{"formula": "CuAu-ordered Ga2PAs", "sg": "P-4m2", "xc": "GGA-PBEsol", "lattice constant a [Å]": 3.921, "c-axis lattice parameter [Å]": 5.550}
{"formula": "In3NPAs", "sg": "P3m1", "case": "(11-20) surface, 7.9-Å-thick slab", "xc": "r²SCAN", "theoretical Eg^dir [eV]": 0.867}
{"formula": "TiGeO4", "sg": "Cmmm", "xc": "RPBE", "remark": "doubtful: it includes the strain energy of another functional's geometry", "ΔHf [eV per atom]": -2.08}
{"formula": "titanium aluminide", "sg": "P-6m2", "case": "(11-20) surface, 4.3-Å-thick slab", "xc": "GGA-PBE", "mean density of states in a window of roughly ±0.2 eV centred on EF [states/eV per atom]": 1.132}
{"formula": "calcium orthogermanate", "sg": "P2_1/c", "xc": "HSE", "theoretical widest gap in the density of states around EF [eV]": 5.777, "theoretical E_LUMO − E_HOMO [eV]": 5.777}
{"formula": "ordered CdSe0.4Te0.6", "sg": "Cm", "case": "(010) surface, 9.1-Å-thick slab", "xc": "LDA", "CBM depth below vacuum [eV]": 4.34}
{"formula": "ordered ScTa0.5Nb0.5O4", "sg": "C222", "xc": "MACE-MPA-0 (machine-learned potential)", "incompressibility [GPa]": 158}
{"formula": "Sc3NSe3", "sg": "P-62m", "case": "neutral N-site vacancy, 28-atom cell, chemical potentials of the pure elements", "xc": "MACE-MPA-0 (machine-learned potential)", "remark": "doubtful: it includes the strain energy of another functional's geometry", "E_form [eV]": 1.44}
{"formula": "hafnium pentatelluride", "case": "S dopant on a Te site (next to 2 Hf and 1 Te) in a sheet, 3.33% S doping", "xc": "GGA-PBE", "separation of the outermost nuclei along the surface normal [Å]": 5.344, "mean distance between the dopant and its 3 nearest neighbours [Å]": 2.569, "relative variation of the area per atom [%]": -0.400}
{"formula": "titanium monosilicide", "sg": "Cmmm", "case": "(100) surface, 7.2-Å-thick slab", "xc": "r²SCAN", "work function Φ [eV]": 3.88}
{"formula": "TiMoC", "sg": "P3m1", "case": "neutral native Ti interstitial, simulation box of 27 atoms", "xc": "GGA-PBE", "mean density of states in a window of roughly ±0.4 eV centred on EF [states/eV per atom]": 0.513}
{"formula": "AuGa", "sg": "Pnma", "case": "(001) surface, 6.3-Å-thick slab", "xc": "GGA-PBEsol", "mean density of states in a window of roughly ±0.2 eV centred on EF [states/eV per atom]": 0.332}
{"formula": "Cs2SnI6", "sg": "Fm-3m", "xc": "BLYP", "mean atomic volume [Å^3/atom]": 55.3, "observed": "volume = 43.67 Å³/atom (293 K, diffraction)"}
{"formula": "β-silicon carbide", "case": "(110) surface, 20.0 Å slab, dangling bonds saturated with H", "xc": "GGA-PBEsol", "CBM depth below vacuum [eV]": 3.64}
{"formula": "1T-hafnium diselenide", "sg": "P-3m1", "case": "two-dimensional (2D) nanosheet, number of layers: 2", "xc": "r2SCAN+rVV10", "CBM depth below vacuum [eV]": 5.06}
{"formula": "α-LiH2N", "case": "neutral Li-site vacancy (14-fold site), 32-atom cell, chemical potentials of the pure elements", "xc": "r2SCAN+D3(BJ)", "remark": "doubtful: it includes the strain energy of another functional's geometry", "E_form [eV]": 3.78}
{"formula": "Ge5SiAsP5", "case": "S dopant on a P site (site 2 of 5) in a sheet, 20% S doping", "xc": "GGA-PBE", "remark": "doubtful", "work function Φ [eV]": 4.65}
{"formula": "ordered Mg0.25Zn0.5Hg0.25Se", "sg": "Pmm2", "case": "Cl dopant on a Se site (next to 2 Hg and 2 Zn), 1 in every 16 substituted", "xc": "GGA-PBE", "lattice constant a [Å]": 4.182, "b-axis length [Å]": 8.347, "c-axis lattice parameter [Å]": 6.061, "mean distance between the dopant and its 4 nearest neighbours [Å]": 2.822, "ΔV/V (per-atom volumes) [%]": 1.633}
{"formula": "PdTiMoSe6", "sg": "Cm", "case": "two-dimensional (2D) nanosheet, number of layers: 2", "xc": "LDA", "mean density of states in a window of roughly ±0.2 eV centred on EF [states/eV per atom]": 0.217}
{"formula": "scheelite-type PbWO4", "sg": "I41/a", "xc": "LAK", "mean atomic volume [Å^3/atom]": 15.4, "observed": "volume = 14.87 Å³/atom (1 K, diffraction)"}
{"formula": "ordered Mg0.25Hg0.25Zn0.5S", "sg": "P3m1", "xc": "GGA-PBEsol", "lattice constant a [Å]": 3.914, "c-axis lattice parameter [Å]": 12.98}
{"formula": "ordered Al0.75In0.25P0.25As0.5Sb0.25", "sg": "Pmm2", "xc": "GGA-PBE", "incompressibility [GPa]": 60}
{"formula": "SrPd2P2", "sg": "I4/mmm", "case": "(100) surface, 6.3-Å-thick slab", "xc": "PET-MAD-S 1.6 (machine-learned potential)", "surface energy γ [J/m²]": 0.95}
{"formula": "alpha-Sn", "sg": "Fd-3m", "case": "(110) surface, 11.7 Å film, hydrogen-capped", "xc": "PBEsol+D3(BJ)", "CBM depth below vacuum [eV]": 4.26}